Simulation summary

## Br3CaTl (Cmcm, no. 63)
HSE results
calculated smallest valence-to-conduction band separation at the same k-point: 4.69 eV

## FeCl2 (C2/m)
r2SCAN+U+rVV10 results
calculated smallest valence-to-conduction band separation at the same k-point: 2.64 eV

## CsGaS3 (P21/c)
HSE results
calculated smallest valence-to-conduction band separation at the same k-point: 3.72 eV
expt.: band gap = 2.78 eV (powder, optical absorption edge)

## AsLa3Rb2S4 (R-3m, no. 166)
HSE results
calculated smallest valence-to-conduction band separation at the same k-point: 2.06 eV

## BaMgCdP2 (P3m1)
HSE results
calculated smallest valence-to-conduction band separation at the same k-point: 1.85 eV
density: 4.41 g cm⁻³
E_compound − E_competing phases: -8 meV per atom

## NbRhGe (F-43m)
r²SCAN results
calculated smallest valence-to-conduction band separation at the same k-point: 1.29 eV

## AgBRb2Se4 (P-1, no. 2)
r2SCAN+rVV10 results
calculated smallest valence-to-conduction band separation at the same k-point: 1.57 eV

## Hf3GeO8 (Pca21)
HSE results
calculated smallest valence-to-conduction band separation at the same k-point: 6.17 eV
density: 9.41 g cm⁻³
E_compound − E_competing phases: 51 meV per atom

## c-Hf3N4
r²SCAN results
calculated smallest valence-to-conduction band separation at the same k-point: 1.36 eV
expt.: band gap = 1.8 eV (at an unstated temperature, by x-ray absorption and emission)

## CsGdSe2 (R-3m, no. 166)
r2SCAN+rVV10 results
calculated smallest valence-to-conduction band separation at the same k-point: 2.18 eV

## RbSc(SeO4)2 (P-3)
HSE results
calculated smallest valence-to-conduction band separation at the same k-point: 6.33 eV

## Pb2ZnF6 (Imm2)
HSE results
calculated smallest valence-to-conduction band separation at the same k-point: 6.26 eV
density: 7.40 g cm⁻³
E_compound − E_competing phases: 26 meV per atom

## BrIN2Ti2 (Pmm2, no. 25)
HSE results
calculated smallest valence-to-conduction band separation at the same k-point: 0.50 eV

## As2BaNa2 (I4/mmm, no. 139)
HSE results
calculated smallest valence-to-conduction band separation at the same k-point: 0.44 eV
density: 4.09 g cm⁻³
E_compound − E_competing phases: 16 meV per atom

## FLiRaSe (P4/nmm, no. 129)
HSE results
calculated smallest valence-to-conduction band separation at the same k-point: 4.12 eV
density: 6.00 g cm⁻³
E_compound − E_competing phases: 48 meV per atom

## BiCsF6 (P3m1, no. 156)
PBE0 results
calculated smallest valence-to-conduction band separation at the same k-point: 6.62 eV
density: 3.83 g cm⁻³
E_compound − E_competing phases: 12 meV per atom

## AsLi3Se4 (I-42m, no. 121)
HSE results
calculated smallest valence-to-conduction band separation at the same k-point: 2.45 eV
density: 3.57 g cm⁻³
E_compound − E_competing phases: 10 meV per atom

## ε-Lu2S3
r2SCANh results
calculated smallest valence-to-conduction band separation at the same k-point: 3.83 eV
density: 6.24 g cm⁻³
E_compound − E_competing phases: 13 meV per atom
expt.: density = 6.26 g/cm³ (corundum)

## Mg2HfSe4 (Fd-3m)
HSE results
calculated smallest valence-to-conduction band separation at the same k-point: 3.12 eV

## K2O (I4/m, no. 87)
HSE results
calculated smallest valence-to-conduction band separation at the same k-point: 1.23 eV
density: 1.61 g cm⁻³
E_compound − E_competing phases: 59 meV per atom
expt.: K2O (cubic, Fm-3m): density = 2.32 g/cm³ (293 K, listed as specific gravity)

## F7Lu2Rb (Cmmm, no. 65)
HSE results
calculated smallest valence-to-conduction band separation at the same k-point: 8.72 eV

## AuHfIn (F-43m, no. 216)
GGA-PBEsol results
calculated smallest valence-to-conduction band separation at the same k-point: 0.76 eV

## Sr2CaBN3 (P4/mmm)
HSE results
calculated smallest valence-to-conduction band separation at the same k-point: 1.71 eV

## Br3CsPb (Cmcm, no. 63)
HSEsol results
calculated smallest valence-to-conduction band separation at the same k-point: 3.49 eV
density: 4.72 g cm⁻³
E_compound − E_competing phases: 29 meV per atom
expt.: Br3CsPb (orthorhombic, Pnma): density = 4.87 g/cm³ (300 K)